{"compound": "trigonal CoZnO2", "space_group": "P3m1", "system": "no spin", "method": "PBE+U", "volume [Å³ per atom]": 11.5}
{"compound": "lutetium hafnate pyrochlore", "method": "HSE", "calculated smallest direct gap [eV]": 4.302}
{"compound": "TaNbN2", "space_group": "P-6", "system": "+2% uniaxial strain along [0001]", "method": "GGA-PBE", "density of states within about 0.4 eV of the Fermi level [states/eV per atom]": 0.144, "energy relative to the unstrained cell [meV/atom]": 7.775, "uniaxial stress, positive in tension [GPa]": 10.28}
{"compound": "Ti2CoCu", "space_group": "P4/mmm", "system": "+1% uniaxial strain along [100]", "method": "GGA-PBEsol", "lattice constant c [Å]": 2.915, "density [g/cm³]": 6.809, "mean distance to the nearest neighbour [Å]": 2.578, "shortest distance from Ti to its first shell of neighbours [Å]": 2.578, "longest distance from Ti to its first shell of neighbours [Å]": 2.594, "mean transverse strain [%]": -0.377}
{"compound": "rhombohedral ScTaPd2Pb2", "space_group": "R3m", "method": "GGA-PBE", "mean electron mass [electron masses]": 0.75}
{"compound": "HfNiSi", "space_group": "F-43m", "method": "GGA-PBEsol", "remark": "without LO-TO splitting", "top optical phonon [cm⁻¹]": 310}
{"compound": "Hf3ZrSe8", "space_group": "Amm2", "system": "-0.5% biaxial strain in the (001) plane", "method": "GGA-PBEsol", "lattice constant a [Å]": 4.548, "lattice constant b [Å]": 9.072, "lattice constant c [Å]": 13.31, "density [g/cm³]": 7.613, "mean distance to the nearest neighbour [Å]": 2.645, "shortest distance from Se to its first shell of neighbours [Å]": 2.638}
{"compound": "cubic double perovskite strontium chromium rhenium oxide", "method": "GGA-PBE", "remark": "doubtful", "density of states within about 0.2 eV of the Fermi level [states/eV per atom]": 0.524}
{"compound": "tetragonal SnGeO4", "space_group": "P-421m", "method": "GGA-PBEsol", "volume [Å³ per atom]": 10.8}
{"compound": "monoclinic NiAg2Hg", "space_group": "C2/m", "system": "-1.6% biaxial strain in the (100) plane", "method": "GGA-PBE", "longest distance from Hg to its first shell of neighbours [Å]": 3.105}
{"compound": "monoclinic Au3Pd5Sn8", "space_group": "Pm", "method": "GGA-PBEsol", "energy of formation [eV per atom]": -0.42}
{"compound": "orthorhombic vanadium disulfide", "space_group": "Imma", "method": "AM05", "calculated band gap [eV]": 0.00}
{"compound": "trigonal ScCuS2", "space_group": "P3m1", "method": "GGA-PBE", "volume [Å³ per atom]": 18.4, "experimental value": "volume = 18.40 Å³/atom (diffraction)"}
{"compound": "2H-silicon carbide", "space_group": "P63mc", "method": "GW (G0W0 from PBE)", "calculated smallest direct gap [eV]": 4.988, "experimental value": "SiC (3C, F-43m): smallest direct gap = 6.0 eV (298 K)"}
{"compound": "tetragonal HfZr3O8", "space_group": "P-42m", "method": "GGA-PBEsol", "lattice constant a [Å]": 5.061, "lattice constant c [Å]": 5.164, "density [g/cm³]": 7.284, "mean distance to the nearest neighbour [Å]": 2.066, "shortest distance from Zr to its first shell of neighbours [Å]": 2.075}
{"compound": "indium nitride", "method": "vdW-DF-cx", "volume [Å³ per atom]": 16.1, "experimental value": "volume = 15.39 Å³/atom (diffraction)"}
{"compound": "rhombohedral Ga6AlP4As3", "space_group": "R3m", "method": "GGA-PBEsol", "volume [Å³ per atom]": 21.2}
{"compound": "tetragonal ZrWO5", "space_group": "I4mm", "method": "GGA-PBE", "remark": "doubtful", "mean electron mass [electron masses]": 0.44}
{"compound": "orthorhombic SnSi2CGe2", "space_group": "Imm2", "system": "+4.5% shear strain between [001] and [100]", "method": "GGA-PBEsol", "density of states within about 0.2 eV of the Fermi level [states/eV per atom]": 0.228, "energy relative to the unstrained cell [meV/atom]": 5.393, "shear stress [GPa]": 2.165}
{"compound": "hexagonal Ga2NP", "space_group": "P-6m2", "method": "DFT-LDA", "volume [Å³ per atom]": 18.9}
{"compound": "Ag6SnBi", "space_group": "Pmm2", "method": "GGA-PBEsol", "density of states within about 0.2 eV of the Fermi level [states/eV per atom]": 0.261}
{"compound": "CuPS2", "space_group": "Pnma", "method": "HSE", "remark": "doubtful: the step to a band edge, which was taken from another method's bands, may not hold here", "calculated band gap [eV]": 1.05}
{"compound": "rhombohedral zinc germanium nitride", "space_group": "R3m", "method": "PET-OMAD-S+D3(BJ) (machine-learned potential)", "shear modulus (Hill average) [GPa]": 78.69, "Young's modulus (Hill average) [GPa]": 204.1, "elastic constant C11 [GPa]": 292.9, "elastic constant C12 [GPa]": 118.2, "elastic constant C13 [GPa]": 89.64, "elastic constant C33 [GPa]": 323.8}
{"compound": "AlTaO4", "space_group": "P-4m2", "method": "GGA-PBE", "calculated smallest direct gap [eV]": 3.124}